r2SCAN meta-GGA run on LiMgHfPd in P4/nmm finished: mass density = 6.95 g/cm3, energy relative to the most stable decomposition products = 12 meV atom⁻¹, cohesion energy = 3.87 eV/atom, DOS(E_F) = 0.57 per eV per atom
DFT (PBE) run on hexagonal Au2Th in P6/mmm, (10-11) facet finished: surface energy = 1.00 J/m²
r2SCAN+rVV10 run on rock salt ScP in Fm-3m finished: mass density = 3.38 g/cm3, energy relative to the most stable decomposition products = -273 meV atom⁻¹, cohesion energy = 5.59 eV/atom, DOS(E_F) = 0.10 per eV per atom [experiment: density 3.365 g/cm³ (NaCl type, powder, x-ray density), cohesive energy 1062 kJ/mol (heats of formation)]
HSE06 hybrid DFT run on cubic BaHF in F-43m finished: calculated smallest direct band-gap energy E_g,dir = 4.99 eV
Quantum ESPRESSO (PBE) run on 20 µm of 4H-AlN, doped to 4e15 cm⁻³ finished: reverse breakdown voltage V_BR = 6850 V, common logarithm of the tunnelling current at the onset of breakdown = -7.83 A/cm², field for an electron ionization rate of 10⁴ cm⁻¹ = 5.17 MV/cm, hole impact-ionization threshold E_th = 4.66 eV
Our DFT code (r2SCAN) run on AlSb doped to 10^17.6 cm⁻³ with magnesium, grown at 680 °C in 10^−1 bar of hydrogen with the anion chemical potential a fraction 0.3 of the way from the anion-poor to the anion-rich limit, and subsequently annealed at 450 °C finished: log₁₀ of the free-hole density n_h in cm⁻³ = 17.53, μ − μ_sat = -0.651 eV
VASP (PBEsol, Makov-Payne) run on fourfold-coordinated vacancy adjacent to Sn in ZrO2 at Δμ(O) = −3.9 eV finished: vertical trap depth of the first electron = 2.89 eV, U value of the defect = -0.616 eV
HSE06+D3 run on PbFCl-type BiOBr finished: calculated smallest direct band-gap energy E_g,dir = 3.30 eV, mass density = 8.45 g/cm3, energy relative to the most stable decomposition products = -94 meV atom⁻¹ [experiment: smallest direct gap 3.0 eV (293 K, optical absorption), density 8.11 g/cm³ (tetragonal)]
VASP (PBEsol with hybrid band edges) run on 10^19.8 cm⁻³ Ga-doped germanium grown at a temperature of 600 °C finished: log₁₀ of the free-hole density n_h in cm⁻³ = 19.80, common logarithm of the solubility per cubic centimeter = 20.39, μ − μ_sat = -0.306 eV
r2SCAN meta-GGA run on orthorhombic AuPtZr in Cmcm finished: formation energy from the elements = -0.97 eV/atom
Our DFT code (r2SCAN) run on 900 °C-grown Ge_(1−x)Si_x:Ga (x = 10%, Ga concentration 10^20.6 cm⁻³) finished: common logarithm of the solubility per cubic centimeter = 20.92
r2SCAN, against HSE06's band edges run on orthorhombic AgLi3Te2 in Ibam, hydrogen at an interstitial site (H_i) finished: donor level below the CBM = 1.53 eV, acceptor charge transition level referenced to the VBM = 1.20 eV, energy separation between the deepest defect level and the nearest band edge = 1.20 eV
r2SCAN+rVV10 run on WMoO6 in Pmn21 finished: mass density = 6.35 g/cm3, energy relative to the most stable decomposition products = 49 meV atom⁻¹, cohesion energy = 6.10 eV/atom
HSE06+D3 run on cubic NbBrCl in F-43m finished: formation energy from the elements = -1.13 eV/atom
r2SCAN meta-GGA run on tetragonal W2Ta7La in P4/nmm finished: cell volume per atom = 19.2 Å³/atom
DFT (PBEsol) run on ThRuGe2 in Pnma finished: mass density = 10.31 g/cm3, DOS(E_F) = 0.31 per eV per atom
r2SCAN meta-GGA run on InP: the InP(110) surface with 2 O and 2 H added, and 3 In removed, structure 99c928 finished: net change in energy since the start = -3.38 eV
r2SCAN+rVV10 run on Cs2PdCl2F2 in Cmmm finished: mass density = 4.21 g/cm3, energy relative to the most stable decomposition products = 2 meV atom⁻¹, cohesion energy = 3.54 eV/atom
r2SCAN meta-GGA run on orthorhombic Hf3P2 in Pnma finished: mass density = 11.08 g/cm3, energy relative to the most stable decomposition products = -25 meV atom⁻¹, cohesion energy = 6.43 eV/atom, DOS(E_F) = 0.41 per eV per atom [experiment: density 11.1 g/cm³ (X-ray)]
band alignment (HSE06, as a correction to r2SCAN+rVV10) run on monoclinic AlGaO3 in C2/m, (100) facet, against: GaAs finished: HSE06 CBO vs. GaAs = 1.17 eV, E_v(GaAs) − E_v at the HSE06 level = 2.58 eV, HSE06 min(CBO, VBO) vs. GaAs = 1.17 eV
r2SCAN meta-GGA run on Ba2PdAg in Fm-3m, (111) surface finished: surface energy = 0.53 J/m²
r2SCAN+rVV10 run on Cs2Ru3Rh3P5 in Imm2 finished: formation energy from the elements = -0.76 eV/atom
r2SCAN meta-GGA run on rhombohedral SrSiF6 in R-3 finished: cell volume per atom = 13.7 Å³/atom
r2SCAN meta-GGA run on orthorhombic GaRuLaGe2 in Imm2 finished: magnetic moment = 0.00 μB per atom
r2SCAN+rVV10 run on rhombohedral ErKTe2 in R-3m finished: cell volume per atom = 34.2 Å³/atom [experiment: volume 34.06 Å³/atom (diffraction)]
Our DFT code (PBEsol) run on Si: silicon with 2 O added, structure da7212 finished: net change in energy since the start = -0.11 eV
r2SCAN meta-GGA run on Lu2Co in I4/mcm, (100) surface finished: surface energy = 1.04 J/m²
r2SCAN meta-GGA run on Th3P4-type Zr3N4 finished: formation energy from the elements = -1.75 eV/atom
r2SCAN+rVV10 run on Ca3NF3 in Pm-3m finished: magnetic moment = 0.00 μB per atom
DFT (PBE) run on tetragonal Ir2AcB2 in I4/mmm finished: formation energy from the elements = -0.61 eV/atom
r2SCAN meta-GGA run on Sc4C2PI in R-3m finished: cell volume per atom = 17.5 Å³/atom
r2SCAN meta-GGA run on tetragonal NiNdGe in P4/nmm finished: formation energy from the elements = -0.72 eV/atom